DFT results

Q: What does DFT-r2SCAN give for the (100) surface of La2Ni2In in P4/mbm (7.5 Å film)?
A: The electronic DOS in a window of about ±0.2 eV centered on the Fermi energy is 0.718 states/eV per atom.

Task: estimate the r²SCAN-L result for the (100) surface of TiIr2 in Cmmm (7.7 Å film) (remark: doubtful: it includes the strain energy of another functional's geometry).
Answer: surface energy 2.89 J m⁻²

Q: What does LDA+SOC give for cubic NbIr7 in No. 225?
A: The electronic DOS in a window of about ±0.4 eV centered on the Fermi energy is 0.778 states/eV per atom.

Q: What does mTASK give for a carbon atom occupying an oxygen lattice site (CO) (next to 3 Al) in orthorhombic magnesium aluminate in No. 63 (1 in 24) (remark: doubtful)?
A: The calculated widest DOS gap near the Fermi level EF is 2.906 eV.

Task: estimate the rMS-RPBEl result for a 2D slab of 1T''-vanadium ditelluride (2 layers).
Answer: net magnetization 0.43 Bohr magnetons per atom

Q: What does PET-OMAD-S (machine-learned potential) give for tetragonal MgAg2TiS4 in No. 82 (remark: without LO-TO splitting)?
A: The highest-frequency Γ mode without LO–TO splitting is 404 1/cm.

Q: What does DFT-PBEsol give for a neutral selenium antisite on the cobalt site (SeCo) in tetragonal Co4PdSe8 in No. 119 (26-atom cell)?
A: The electronic DOS in a window of about ±0.4 eV centered on the Fermi energy is 0.552 states/eV per atom.

Task: estimate the DD-RSH-CAM result for palmierite-type strontium orthovanadate.
Answer: calculated widest DOS gap near the Fermi level EF 7.226 eV and calculated energy separation between the highest filled and lowest empty states 7.226 eV
In experiments on it, the band gap is 3.75 eV (powder, UV-vis diffuse reflectance).

Q: What does DFT-r2SCAN give for Si substituting for Sb in Y4Sb3 in I-43d (1 in 12)?
A: The electronic DOS in a window of about ±0.4 eV centered on the Fermi energy is 0.859 states/eV per atom.

Task: estimate the DFT-HSE06 result for orthorhombic La2NiSn4 (0 1 0) in No. 38 (11.3 Å film).
Answer: WF 3.73 eV

Task: estimate the DFT-r2SCAN result for Au substituting for Hg in HgZn2S2Se in P3m1 (1 in 4) (remark: doubtful: the moment doesn't fit the electron count, so bands are partly filled on this k-mesh).
Answer: net magnetic moment of the simulation cell (spin only) 0.778 μ_B and maximum site-projected spin moment 0.182 μ_B

Task: estimate the r²SCAN+D3(BJ)-ATM result for Ge substituting for C in B6C in R-3m (1 in 8).
Answer: electronic DOS in a window of about ±0.4 eV centered on the Fermi energy 0.113 states/eV per atom

Task: estimate the DFT-HSE06 result for the (11-20) surface of BaNiGe2 in R-3m (14.2 Å film).
Answer: calculated Eg 0.00 eV

Q: What does DFT-r2SCAN give for orthorhombic Ba3SrSe3Te in No. 47?
A: The incompressibility is 37 GPa.

Task: estimate the DFT-HSE06 result for orthorhombic CaZn2AlSi (1 0 0) in No. 44 (12.0 Å film).
Answer: WF 3.97 eV

Q: What does optPBE-vdW give for triclinic ZrTaSi2C4 in No. 1?
A: The electronic DOS in a window of about ±0.4 eV centered on the Fermi energy is 0.251 states/eV per atom.